Q: What does DFT-LDA give for ordered Cd0.5Hg0.5S (Pmn21) (remark: doubtful: the gap is so narrow that the bands may be crossed or inverted)?
A: The computed smallest direct gap is 0.068 eV.

Q: What does HSE06 hybrid DFT give for boron nitride (P-6m2)?
A: The computed smallest direct gap is 5.777 eV.
In experiments on BN (hexagonal (layered), P63/mmc), the smallest direct gap is 6.42 eV (film, 300 K, photocurrent excitation spectroscopy).

Task: estimate the HSE06 hybrid DFT result for a (10-10)-oriented surface of wurtzite aluminum phosphide (t_film = 16.7 Å).
Answer: computed smallest direct gap 2.684 eV
When bulk AlP (phase not stated) is measured, the smallest direct gap is 3.62 eV (77 K).

Task: estimate the DFT-LDA result for Al2In2PAs3 (Cm).
Answer: computed smallest direct gap 0.711 eV

Q: What does DFT (PBEsol) give for a (100)-oriented surface of Zn2HgS2Se (Imm2) (t_film = 7.9 Å)?
A: The computed smallest direct gap is 1.541 eV.

Q: What does DFT (PBEsol) give for a (100)-oriented surface of In2CuAgS4 (I-4) (t_film = 5.6 Å)?
A: The computed smallest direct gap is 0.946 eV.

Q: What does HSE06@PBE give for Al3In3SbP2As3 (P31m)?
A: The computed smallest direct gap is 1.483 eV.

Task: estimate the HSE06@PBE result for a sheet of W2SSe3 (Pmn21) (3 layers).
Answer: computed smallest direct gap 1.564 eV

Q: What does GLLB-SC give for titanium dioxide(B) (C2/m)?
A: The computed smallest direct gap is 5.198 eV.
In the lab, TiO2 (anatase, I41/amd) shows a smallest direct gap of 3.98 eV (experiment quoted from earlier work).

Task: estimate the HSE06@PBE result for a (001)-oriented surface of alpha-tellurium dioxide (t_film = 7.4 Å).
Answer: computed smallest direct gap 4.495 eV
In experiments on bulk TeO2 (alpha-TeO2 (paratellurite), P41212), the smallest direct gap is 3.79 eV (powder, diffuse reflectance spectroscopy).

Task: estimate the rVV10 result for a 2D form of PtSn2S3Se3 (Cm) (layer count 2).
Answer: computed smallest direct gap 0.992 eV

Q: What does HSE06 hybrid DFT give for a (100)-oriented surface of ceria (I41/amd) (t_film = 8.5 Å)?
A: The computed smallest direct gap is 3.497 eV.
As measured, bulk CeO2 (cubic fluorite, Fm-3m) has a smallest direct gap of 3.27 eV (powder, UV-vis absorption).